Calculated properties

With rigid-ion Morse (force field), we obtain for Mg2Zn3O5 in R3m (at 4 GPa) a V/N of 11.5 A^3/atom.
Calculations on S in C2/m with r2SCAN meta-GGA yield a V/N of 19.7 A^3/atom. Experimentally, S (Fddd) has a volume of 25.76 Å³/atom (298 K, diffraction).
With PET-OMat-S (machine-learned potential), we obtain for tetragonal Pd2CoRuSi8 in P4mm (+3% biaxial strain in the (001) plane) a V/N of 15.2 A^3/atom.
With rigid-ion Morse (force field), we obtain for rhombohedral Ti2NiMgO6 in R3 (-1% biaxial strain in the (0001) plane) a V/N of 10.3 A^3/atom.
With rigid-ion Morse (force field), we obtain for rhombohedral NiO (nickel oxide) in R-3m a V/N of 9.2 A^3/atom. Measurements on NiO (Fm-3m) find a volume of 9.12 Å³/atom (diffraction).
With MACE-MPA-0 (machine-learned potential), we obtain for trigonal LiInS2 (lithium thioindate) in P3m1 a V/N of 23.7 A^3/atom. In the lab, LiInS2 (Pna21) shows a volume of 22.43 Å³/atom (diffraction).
With DFT-LDA, we obtain for LiI in I4/mmm a V/N of 29.5 A^3/atom. In the lab, LiI (Fm-3m) shows a volume of 27.00 Å³/atom (diffraction).
Calculations on tetragonal VLaN2 in P4/mmm with PET-OMat-S (machine-learned potential) (remark: not the ground state) yield a V/N of 14.2 A^3/atom.